Simulation summary

With DFT (PBEsol), we obtain for YFe3GaBi in P-6m2, No. 187 an atomic volume of 17 Å3/atom.
With DFT (r2SCAN), we obtain for α-Ge3N4 (-2% isotropic strain within the (0001) plane) an atomic volume of 12 Å3/atom.
With DFT-LDA, we obtain for CeRuPO in P4/nmm (at 15 GPa) an atomic volume of 14 Å3/atom.
Calculations on In5Sb4Bi in Cm, No. 8 with DFT-LDA yield an atomic volume of 34 Å3/atom.
With PET-OMat-S (machine-learned potential), we obtain for CrMoB8 in C2/m, No. 12 an atomic volume of 8 Å3/atom.
With DFT (r2SCAN), we obtain for PdPtSi2 in Pmn21 an atomic volume of 15 Å3/atom.
With DFT (PBEsol), we obtain for ordered Ga0.5Al0.5Sb in R3m, No. 160 (+2.4% isotropic strain within the (0001) plane) an atomic volume of 30 Å3/atom.
With DFT (PBE), we obtain for HfNbO4 in P-4m2, No. 115 an atomic volume of 11 Å3/atom.
Calculations on Pt2Y in Fd-3m, No. 227 with PET-OMat-S (machine-learned potential) yield an atomic volume of 19 Å3/atom. Experiment gives Pt2Y (Fd-3m) a volume of 18.12 Å³/atom (diffraction).
Calculations on ordered AlP0.875As0.125 in Pmm2, No. 25 (uniaxial strain ε = +1% along [010]) with MACE-MPA-0 (machine-learned potential) yield an atomic volume of 21 Å3/atom.
With SevenNet-0 (machine-learned potential), we obtain for Mo in Im-3m, No. 229 an atomic volume of 16 Å3/atom. As measured, it has a volume of 15.59 Å³/atom (diffraction).
Calculations on Rb2Se3 in Cmc21 (-2.25% uniaxial strain along [010]) with vdW-DF-C09 yield an atomic volume of 32 Å3/atom. Experiment gives unstrained Rb2Se3 (Cmc21) a volume of 34.02 Å³/atom (diffraction).
Calculations on VNbN2 in P3m1 (at 3 GPa) with CHGNet 0.3.0 (machine-learned potential) (remark: doubtful: it relaxed to a cell whose proportions differ from the given one's by over 8%) yield an atomic volume of 12 Å3/atom.
With PET-MAD-S 1.6 (machine-learned potential), we obtain for spinel ZnIn2O4 in Fd-3m an atomic volume of 13 Å3/atom.
With MACE-MPA-0 (machine-learned potential), we obtain for NaAgSe in P4/nmm, No. 129 an atomic volume of 22 Å3/atom.
Calculations on CoAgCu in Imm2, No. 44 (at p = 3 GPa) with DFT (PBEsol) yield an atomic volume of 13 Å3/atom.